DFT results

LaPdRhSi$_{2}$ (space group #119), Si$_{\mathrm{i}}^{0}$ center, 25-atom host supercell, chemical potentials taken from the elemental phases by r2SCAN+SOC (remark: doubtful: it includes the strain energy of another functional's geometry) → ΔE$_{f}$ 2.5 eV
Ta$_{5}$W$_{3}$ (space group #123), Zr$_{\mathrm{Ta}}$ center (site 3 of 3), 1/20 substitution by PBEsol → electronic density of states near the Fermi level (within about 0.4 eV) 0.927 states/eV per atom
BaCa3Sr2Fe2O12 (space group P-4) by PBEsol (remark: doubtful) → magnetization M 0.4 μB/atom
Pd$_{3}$Ti$_{2}$ (space group #63) by MEAM (force field) → V/N 15 Å^3/atom [lab value: volume = 15.33 Å³/atom (diffraction)]
Al$_{9}$CuMo$_{2}$ (space group #149), C$_{\mathrm{i}}^{0}$ center, supercell of 36 atoms by r2SCAN+rVV10 → electronic density of states near the Fermi level (within about 0.4 eV) 0.324 states/eV per atom
Cu$_{2}$LaO$_{4}$ (space group #88), He$_{\mathrm{i}}^{0}$ center, supercell of 28 atoms by r2SCAN → max. displacement of host atoms 0.170 Å
beta-Mn-type Al$_{2}$CMo$_{3}$, Cu$_{\mathrm{Mo}}$ center, 1/12 substitution by r2SCAN → electronic density of states near the Fermi level (within about 0.4 eV) 0.525 states/eV per atom
TiV$_{3}$ (001) (space group #129), 12.5 Å thick by PBEsol → electronic density of states near the Fermi level (within about 0.2 eV) 1.612 states/eV per atom